First-principles data

MgZn2O3 (Imm2, no. 44) | PBEsol | lowest ω_opt(Γ) (< 0 if imaginary) 119.8 cm-1 | ε_∞ (isotropic average) 4.163 | long-wavelength refractive index n_∞ averaged over polarisation directions 2.040
quartz (SiO2) (P3221, no. 154), (0001) in-plane biaxial strain of +0.8% | LDA | volume 12.3 Å³ per atom; vs lab value: unstrained SiO2 (P3121): volume 12.58 Å³/atom (diffraction)